{"formula": "TaMoN", "sg": "P4/nmm", "xc": "PET-OMAD-S (machine-learned potential)", "atomic volume [Å³ per atom]": 12.1, "expt.": "volume 12.34 Å³/atom (diffraction)"}
{"formula": "Sc₄S", "sg": "R-3m", "case": "1 GPa", "xc": "r²SCAN", "cell length a [angstrom]": 3.417, "lattice parameter c [angstrom]": 33.35, "mass density [g/cm^3]": 3.129, "mean nearest-neighbor separation [angstrom]": 2.843, "minimum first-shell coordination distance d_min of Sc [angstrom]": 2.544, "d_max from Sc to its first coordination shell [angstrom]": 3.417}
{"formula": "AgZn₂GaSe₄", "sg": "I-42m", "case": "under uniaxial strain of -2.4% in the [110] direction", "xc": "HSE06", "mean transverse normal strain [%]": 0.759}
{"formula": "HfTaGe", "sg": "Fmmm", "xc": "MACE-MPA-0 (machine-learned potential)", "bulk modulus B_0 [GPa]": 175}
{"formula": "CdWN₂", "sg": "P6₃mc", "xc": "BEEF-vdW", "atomic volume [Å³ per atom]": 12.6}
{"formula": "Cs₂PdBr₃Cl", "sg": "Amm2", "xc": "HSE06", "heat of formation [eV per atom]": -1.48}
{"formula": "LiZn₂GaAl", "sg": "F222", "xc": "LDA", "atomic volume [Å³ per atom]": 16.5}
{"formula": "Ba₂Ir₂CoRhB₄", "sg": "C222", "xc": "optB88-vdW", "near-Fermi-level density of states (DOS, window half-width ≈ 0.4 eV) [states/eV per atom]": 0.329}
{"formula": "LuTaS₄", "sg": "C2/c", "xc": "SevenNet-0 (machine-learned potential)", "remark": "without LO-TO splitting", "ω_max(Γ) [cm^-1]": 417}
{"formula": "LiTaN₂", "sg": "I-42d", "xc": "PET-MAD-S 1.6+D3(BJ) (machine-learned potential)", "elastic tensor component C44 [GPa]": 57.56, "Voigt-Reuss-Hill Poisson ratio ν_VRH": 0.284, "longitudinal sound velocity v_l (polycrystalline) [km s⁻¹]": 4.566, "v_t (polycrystal) [km s⁻¹]": 2.509, "elastic Debye temperature θ_D [K]": 354.9}
{"formula": "CoNi3Al2", "sg": "P2/m", "xc": "r²SCAN", "remark": "doubtful; without LO-TO splitting", "ω_max(Γ) [cm^-1]": 358}
{"formula": "ZrSe₂", "sg": "R-3m", "case": "3 GPa", "xc": "LDA", "atomic volume [Å³ per atom]": 23.2}